CoPd₅ (space group R32), -3% (0001) biaxial strain | SevenNet-0 (machine-learned potential) | average volume per atom: 14.4 A^3/atom
Sn₈Si₇C (space group R3m) | PBEsol | average volume per atom: 25.5 A^3/atom
Cu₂Ag₇ (space group P3̄1m) | r²SCAN+D4 | average volume per atom: 15.9 A^3/atom
BaCa₃Sn₂Sb₄ (space group C2), at 2 GPa | r2SCAN | average volume per atom: 30.0 A^3/atom
Ge₈Cd₂SeS₅Te₄ (space group Cm) | MACE-MPA-0 (machine-learned potential) | average volume per atom: 24.7 A^3/atom
In₅PSb₄ (space group Cmmm) | r2SCAN | average volume per atom: 27.6 A^3/atom
MgZr₃Ir₂NiGa₂ (space group Amm2) | HSE06 | average volume per atom: 17.1 A^3/atom
C₁₂H₁₂O₄ (space group C2/m), at 1.5 GPa | r²SCAN+D4 | average volume per atom: 7.9 A^3/atom; vs measured: C12H12O4 (C2/m) at ambient pressure: volume = 9.20 Å³/atom (293 K, diffraction)
Fr₄ZnP₂ (space group R3̄m) | PET-MAD-S 1.6 (machine-learned potential) | average volume per atom: 43.9 A^3/atom
Ca4Bi2O (space group I4/mmm) | PET-OMat-S (machine-learned potential) | average volume per atom: 27.0 A^3/atom
Y2NiZn (space group P21/m), +1.6% uniaxial strain along [001] | PBEsol | average volume per atom: 20.8 A^3/atom
InGa₄P₂As₃ (space group Imm2) | PBEsol | average volume per atom: 22.6 A^3/atom
BaIrRhO6 (space group P-31m) | SevenNet-l3i5 (machine-learned potential) | average volume per atom: 15.4 A^3/atom
AgGe₂As₃ (space group Imm2) | HSE06 | average volume per atom: 24.0 A^3/atom
TiSi3NbC5 (space group P3m1), +1% uniaxial strain along [0001] | CHGNet 0.3.0 (machine-learned potential) | average volume per atom: 11.7 A^3/atom
SnSi₄ (space group I4̄m2), -1% (001) biaxial strain | GFN1-xTB (tight binding) | average volume per atom: 23.5 A^3/atom
Ti₅NbIr₆ (space group Immm) | r²SCAN+SOC | average volume per atom: 15.0 A^3/atom
NaAg3HfS4 (space group P-42m) | PET-MAD-S 1.6 (machine-learned potential) | average volume per atom: 25.2 A^3/atom
CdRu₂P (space group Cmcm) | MACE-MPA-0 (machine-learned potential) (remark: doubtful: it relaxed to a cell whose proportions differ from the given one's by over 8%) | average volume per atom: 15.4 A^3/atom
V₂Pt₆B (space group Fm3̄m) | r2SCAN | average volume per atom: 14.5 A^3/atom
C₅As₄ (space group R3c), at 4 GPa | rev-vdW-DF2 | average volume per atom: 12.9 A^3/atom
SnZnO₂ (space group P2₁/m), at 10 GPa | rev-vdW-DF2 | average volume per atom: 13.3 A^3/atom
SnSi₇C₂ (space group Cm), -1.6% (001) biaxial strain | r2SCAN | average volume per atom: 16.6 A^3/atom
WGaBr6 (space group F-43m) | PBEsol | average volume per atom: 31.1 A^3/atom
Nb₃W₂Mo₄ (space group P3̄m1) | r2SCAN | average volume per atom: 16.4 A^3/atom
Cu₂HgSiS₂TeSe (space group P1), -1.5% (001) biaxial strain | PBEsol | average volume per atom: 21.4 A^3/atom
Zr₃Si₃N₈ (space group R3) | PBEsol | average volume per atom: 11.7 A^3/atom
Pb₃MgHg₂Te₆ (space group Cmmm), at 4 GPa | r2SCAN | average volume per atom: 29.2 A^3/atom
Ge₈S₅SeTe₂ (space group P2/m) | PBEsol | average volume per atom: 21.0 A^3/atom
MoMnFeGa (space group F4̄3m) | HSE12 | average volume per atom: 12.1 A^3/atom
CoRu2Cu (space group P4/mmm) | r²SCAN+rVV10 (remark: doubtful) | average volume per atom: 12.4 A^3/atom
Mg₃Hg₃Se₄Te₂ (space group P3m1), at 1 GPa | r²SCAN0 | average volume per atom: 28.9 A^3/atom